| Formula | Symmetry | System | Method | Remark | Result | observed |
|---|---|---|---|---|---|---|
| C<sub>6</sub>H<sub>4</sub>F<sub>8</sub>N<sub>2</sub>O<sub>6</sub> | P-1 | +1.6% (100) biaxial strain | PET-OMat-S+D3(BJ) (machine-learned potential) | - | atomic volume 11.7 Å³/atom | unstrained C6H4F8N2O6 (P-1): volume = 11.69 Å³/atom (293 K, diffraction) |
| MnPd<sub>3</sub>Ni<sub>12</sub> | P4/mmm | - | r2SCAN meta-GGA | - | unit-cell edge length a 3.590 Å; lattice parameter c 14.42 Å; crystal density 9.639 g cm⁻³; mean nearest-neighbour (NN) spacing 2.527 Å | - |
| TaPtCu<sub>2</sub> | Pmmn | - | SevenNet-l3i5 (machine-learned potential) | - | bulk elastic modulus 186 GPa | - |
| Fe2PdCo6 | C2/m | - | DFT (PBEsol) | - | D(E) averaged from about 0.2 eV below to about 0.2 eV above E<sub>F</sub> 0.989 states/eV per atom; DOS spin polarization near E<sub>F</sub> -66.33 %; largest on-site spin moment 2.648 μB | - |
| C<sub>2</sub>H<sub>12</sub>F<sub>6</sub>N<sub>6</sub>Ti | C2/m | - | r2SCAN+D3(BJ) | doubtful | m<sub>h</sub>* (harmonic average over directions) 2.282 m0 | - |
| Li<sub>2</sub>SOH<sub>2</sub> | P1 | ordering with P1 symmetry, 58% of pairs unlike | MACE-MPA-0 (machine-learned potential) | - | ΔH<sub>f</sub> -1.19 eV/atom | - |
| MgFe<sub>2</sub>O<sub>4</sub> | Imma | - | HSE06 hybrid DFT | - | net magnetic moment μ 0.00 μB per atom | MgFe2O4 (spinel, Fd-3m): saturation moment per atom = 0.157 μB (0 K) |
| V<sub>4</sub>CrFe<sub>3</sub> | P4/mmm | - | DFT (PBEsol) | - | unit-cell edge length a 2.851 Å; lattice parameter c 11.31 Å; crystal density 7.646 g cm⁻³; mean nearest-neighbour (NN) spacing 2.450 Å | - |
| ZrZnPbAl | Pmmm | -0.8% (001) biaxial strain | GAM | doubtful | average Fermi velocity 5.857 10⁵ m/s | - |
| GeSi<sub>5</sub> | P2/c | +1% (001) biaxial strain | HSE06 hybrid DFT | - | maximum distance from Ge to its first-shell neighbors 2.410 Å; out-of-plane strain normal to (001) -0.734 % | - |
| SiMnSe<sub>4</sub> | C2/m | +0.5% (100) biaxial strain | rVV10 | - | atomic volume 21.6 Å³/atom | - |
| CdRhTe | F-43m | - | SevenNet-l3i5 (machine-learned potential) | - | bulk elastic modulus 86 GPa | - |
| MnFeSi<sub>2</sub> | Fm-3m | - | OFR2 | - | D(E) averaged from about 0.2 eV below to about 0.2 eV above E<sub>F</sub> 0.762 states/eV per atom; average Fermi velocity 3.274 10⁵ m/s | - |
| BaPbMnZn2As2O2 | I4mm | - | r2SCAN meta-GGA | - | ΔH<sub>f</sub> -1.17 eV/atom | - |
| W2MoSe6 | P-6m2 | +1.5% biaxial strain in the (0001) plane | sX-LDA | - | calculated band gap 1.16 eV | - |
| TiFe<sub>6</sub>Ge<sub>4</sub>Si<sub>2</sub> | P6/mmm | - | HSE06 hybrid DFT | doubtful: this method may have relaxed the cell to another structure than the given one | ΔH<sub>f</sub> -0.11 eV/atom | - |
| Mg4Ta2Pd3Pt3 | P4/mmm | - | r2SCAN+rVV10 | - | calculated band gap 0.00 eV | - |
| In<sub>3</sub>AlGa<sub>2</sub>N<sub>3</sub>Sb<sub>3</sub> | P31m | - | PET-MAD-S 1.6 (machine-learned potential) | - | ΔH<sub>f</sub> -0.02 eV/atom | - |
| Cd<sub>3</sub>Zn<sub>3</sub>SeTe<sub>5</sub> | P2/m | under an applied pressure of 3 GPa | r2SCAN meta-GGA | - | atomic volume 24.0 Å³/atom | - |
| Pd<sub>5</sub>NiGe<sub>4</sub> | Pm | - | MACE-MPA-0 (machine-learned potential) | - | atomic volume 15.9 Å³/atom | - |
| Sr<sub>3</sub>V<sub>2</sub>O<sub>8</sub> | R-3m | -1.5% (0001) biaxial strain | r2SCAN-L | doubtful | m<sub>h</sub>* (harmonic average over directions) 2.238 m0 | - |
| Ru2VCr2N5 | R3m | - | r2SCAN meta-GGA | doubtful | D(E) averaged from about 0.2 eV below to about 0.2 eV above E<sub>F</sub> 0.568 states/eV per atom; DOS spin polarization near E<sub>F</sub> -20.58 %; largest on-site spin moment 2.714 μB | - |
| Sc<sub>8</sub>In<sub>2</sub>AlGa | Imm2 | - | DFT (PBEsol) | - | atomic volume 21.3 Å³/atom | - |
| FeV<sub>2</sub>S<sub>6</sub> | C2/m | +1% uniaxial deformation along [010] | r2SCAN+D3(BJ) | - | atomic volume 16.9 Å³/atom | - |
| TiZrW<sub>2</sub>C<sub>4</sub> | P2/m | - | HSE06 hybrid DFT | - | D(E) averaged from about 0.2 eV below to about 0.2 eV above E<sub>F</sub> 0.228 states/eV per atom | - |
| Pd<sub>5</sub>Zn<sub>3</sub> | Cmmm | +1.5% (010) biaxial strain | r2SCAN meta-GGA | - | unit-cell edge length a 6.952 Å; length of lattice vector b 8.072 Å; lattice parameter c 4.134 Å; crystal density 10.43 g cm⁻³; mean nearest-neighbour (NN) spacing 2.629 Å; shortest Pd nearest-neighbour distance 2.571 Å | - |
| A15 V<sub>3</sub>Al | - | +1.5% (001) biaxial strain | BEEF-vdW | - | D(E) averaged from about 0.2 eV below to about 0.2 eV above E<sub>F</sub> 1.730 states/eV per atom; average in-plane normal stress (+ tensile, − compressive) 1.499 GPa | - |
| Mg<sub>7</sub>S<sub>5</sub>SeTe | R3m | - | r2SCAN meta-GGA | - | ΔH<sub>f</sub> -1.51 eV/atom | - |
| Co<sub>7</sub>Cu | Fm-3m | at the lattice parameters of Pd<sub>7</sub>Cu | BEEF-vdW | - | bulk elastic modulus 16 GPa | - |
| CrMnAl | I4mm | - | MACE-MPA-0 (machine-learned potential) | - | atomic volume 12.2 Å³/atom | - |
| Zn3WN4 | I-42m | - | r2SCAN meta-GGA | - | atomic volume 12.1 Å³/atom | - |
| HfZr<sub>2</sub>Ni<sub>4</sub>Ge<sub>4</sub> | Immm | +1% uniaxial deformation along [100] | DFT (PBEsol) | - | atomic volume 14.7 Å³/atom | - |